DFT results

Compound; Space group; Case; observed; Method; Remark; Result
ScAgCu₂F₈; I-4; +1.2% biaxial strain parallel to (001); -; SCAN+rVV10; -; largest atomic spin magnetic moment 0.801 μB
Cr2OSBr2; Pmmn; at 1 GPa; -; r2SCAN+rVV10; -; largest atomic spin magnetic moment 2.745 μB
Ba₂SrRuS₆; I4/m; -; -; DFT-HSE06; -; largest atomic spin magnetic moment 0.008 μB
Na₂OsCl₆; R-3; -1% biaxial strain parallel to (0001); -; optPBE-vdW; -; "largest atomic spin magnetic moment 1.451 μB; strain energy per atom 1.042 meV/atom; ⟨σ∥⟩ (tension positive) -0.459 GPa"
CrGeO₃; Pmma; AFM, alternating (100) planes; -; PBEsol+SOC; -; "largest atomic spin magnetic moment 3.464 μB; largest orbital moment magnitude on any atom 0.029 μB"
HMnOCl; Cmc2₁; -; -; PBEsol+U; doubtful: differences from other cells or methods may come from unequal k-meshes, smearings or other settings; largest atomic spin magnetic moment 4.721 μB
Cs2LiCrH6; P-3m1; spins alternating (0001) planes; -; DFT-HSE06; -; largest atomic spin magnetic moment 2.125 μB
MgLa₂FeO₆; C2/m; at 2 GPa; -; DFT-HSE06; -; largest atomic spin magnetic moment 1.952 μB
VPt₂S₆; R-3; AFM, alternating (10-11) planes; -; DFT (LDA); -; largest atomic spin magnetic moment 1.056 μB
MgVI4; C2/m; spins up-up-down; -; LDA+U; -; "largest atomic spin magnetic moment 2.734 μB; energy relative to the ferromagnetically initialized solution 17.31 meV per V atom"
α-NiMoO4; C2/m; -; ordered moment 1.45 μB (for Ni, 1.5 K, neutron powder diffraction); v2-sregTM; -; largest atomic spin magnetic moment 1.621 μB
Ti₂I₅Br; Cm; -; -; PBEsol+SOC; -; "largest atomic spin magnetic moment 0.889 μB; largest orbital moment magnitude on any atom 0.049 μB"